DFT results

Zn$_{2}$MgO$_{3}$ [P3m1, No. 156], -0.75% biaxial strain in the (10-10) plane
functional: PBEsol
hole mass (harmonic mean over directions): 0.734 m_e
energy relative to the unstrained cell: 0.844 meV/atom
mean in-plane stress, positive in tension: -1.340 GPa

SnSrNa$_{2}$O$_{4}$ [P$\bar{6}$m2, No. 187], +1.6% uniaxial strain along [0001]
functional: PBE
mean electron effective mass: 0.44 electron masses

trigonal Ge$_{2}$Sb$_{2}$Te$_{5}$, at 4.5 GPa
functional: rev-vdW-DF2
theoretical band gap: 0.00 eV
lab value: Ge2Sb2Te5 (hexagonal, P-3m1) at ambient pressure: optical gap = 0.5 eV

ordered In$_{0.8}$Al$_{0.2}$P [Cm, No. 8], -0.75% uniaxial strain along [010]
functional: PBEsol
volume: 24.2 Å³ per atom

CsCu2Br3 [Cmcm], +0.5% uniaxial strain along [010]
functional: PBEsol
volume: 28.2 Å³ per atom
lab value: unstrained CsCu2Br3 (Cmcm): volume = 29.52 Å³/atom (diffraction)

KNa2AgO2 [I4mm]
functional: PBEsol+D4
theoretical band gap: 1.83 eV

cubic perovskite PbCsF$_{3}$
functional: PBE
lattice constant a: 4.896 Å
density: 5.620 g/cm³
mean distance to the nearest neighbour: 2.651 Å
shortest distance from F to its first shell of neighbours: 2.448 Å
longest distance from F to its first shell of neighbours: 2.448 Å
lab value: a = 4.803 Å (298 K, neutron powder diffraction), density = 6 g/cm³

Ni$_{2}$Pt [P$\bar{3}$m1, No. 164]
functional: PBE
volume: 12.8 Å³ per atom

Ag3Cu3Sn2 [Pmm2]
functional: PBE
formation energy: 0.05 eV per atom

PbVS3 [Pm-3m]
functional: LDA
volume: 18.9 Å³ per atom

TaLaMg$_{2}$O$_{6}$ [R$\bar{3}$, No. 148], +2% biaxial strain in the (0001) plane
functional: PBEsol
remark: doubtful
hole mass (harmonic mean over directions): 1.341 m_e

AgGaSSe [R3m], on the lattice of InGaSSe
functional: PBE+D3(BJ)
mean distance to the nearest neighbour: 2.475 Å
mean distance from the Ag site to its 4 nearest neighbours: 2.537 Å

ordered AlTa$_{0.5}$Nb$_{0.5}$N$_{2}$O [P1, No. 1], -2% biaxial strain in the (001) plane
functional: HSE06@PBE
theoretical band gap: 4.36 eV

ordered Hf$_{0.25}$Zr$_{0.25}$Ti$_{0.5}$O$_{2}$ [Pmm2, No. 25]
functional: r2SCAN+D3(BJ)
remark: doubtful: it includes the strain energy of another functional's geometry
formation energy: -3.46 eV per atom

Zr$_{2}$Hf$_{3}$CN$_{4}$ [R3m, No. 160]
functional: AM05
remark: doubtful
density of states within about 0.2 eV of the Fermi level: 0.317 states/eV per atom

TiSSe, atomically thin sheet, on the lattice of ZrSSe
functional: PBEsol
remark: doubtful
ionization potential: 5.63 eV